We ran DFT-r2SCAN on CoTi7N8 (Fm-3m) and found that its mean atomic volume is 9.4 Å^3/atom.
Experiment gives CdO (Fm-3m) a cohesive energy of 148 kcal/mol (six-coordinate structure). We ran AFQMC on cohesion (with the RPA's size correction) on monteponite (cadmium oxide) and found that its E<sub>coh</sub> (AFQMC) is 3.22 eV per atom and its relative correlation contribution to the cohesive energy is 54 %.
We ran DFT-r2SCAN on monoclinic manganese iron indium oxide MnFeIn<sub>2</sub>O<sub>6</sub> (P2<sub>1</sub>/c) and found that its E<sub>f</sub> is -1.80 eV per atom.
When CeThO4 (P4/mmm) is calculated with DFT-r2SCAN, the theoretical density is 8.60 g/cm³, the energy relative to competing phases is 9 meV per atom and the cohesive energy of the solid is 7.49 eV per atom.
When Ti2MnGe (F-43m) is calculated with DFT-r2SCAN, the mean atomic volume is 14.9 Å^3/atom.
We ran DFT-r2SCAN on monoclinic strontium titanium indium silicide SrTiInSi<sub>2</sub> (P2<sub>1</sub>/m) and found that its theoretical density is 4.71 g/cm³, its energy relative to competing phases is 73 meV per atom, its cohesive energy of the solid is 4.20 eV per atom and its Fermi-level density of states is 0.26 per eV per atom.
When hexagonal Au<sub>2</sub>AgGa intermetallic (P6<sub>3</sub>/mmc) is calculated with DFT-r2SCAN, the theoretical density is 13.76 g/cm³, the energy relative to competing phases is 89 meV per atom, the cohesive energy of the solid is 3.20 eV per atom and the Fermi-level density of states is 0.19 per eV per atom.
We ran r²SCAN+U on NiIr2O5 (Cm) and found that its mean atomic volume is 10.3 Å^3/atom.
When monoclinic Al<sub>2</sub>MgSiO<sub>6</sub> (C2) is calculated with DFT-r2SCAN, the magnetic moment per atom is 0.00 μ_B/atom.
We ran r²SCAN+rVV10 on monoclinic bismuth iridium selenide Bi<sub>2</sub>IrSe<sub>5</sub> (P2/m) and found that its E<sub>f</sub> is -0.33 eV per atom.
When TaNb7Mn16Sn8 (Fm-3m) is calculated with DFT-r2SCAN, the E<sub>f</sub> is -0.11 eV per atom.
When Mg2MoSe3 (P1) is calculated with r²SCAN+rVV10, the theoretical density is 5.20 g/cm³ and the energy relative to competing phases is 26 meV per atom.
We ran DFT-r2SCAN on monoclinic scandium niobium oxide Sc<sub>2</sub>NbO<sub>5</sub> (C2/m) and found that its mean atomic volume is 12.4 Å^3/atom.
When tetragonal Hf<sub>2</sub>VAu intermetallic (P4/nmm) is calculated with DFT-r2SCAN, the max. atomic moment is 1.48 Bohr magnetons, the volume magnetization μ<sub>0M</sub> is 0.00 T and the Fermi-level spin polarization magnitude is 0.00 %.
When LaMgGaTe4 (I222) is calculated with r²SCAN+rVV10, the modulus of rigidity (G) is 21 GPa and the Young's modulus is 53 GPa.
Experiment gives Cr2O3 (R-3c) a volume of 9.64 Å³/atom (298 K, diffraction). When trigonal chromium(III) oxide (P321) is calculated with r²SCAN+U, the mean atomic volume is 9.7 Å^3/atom.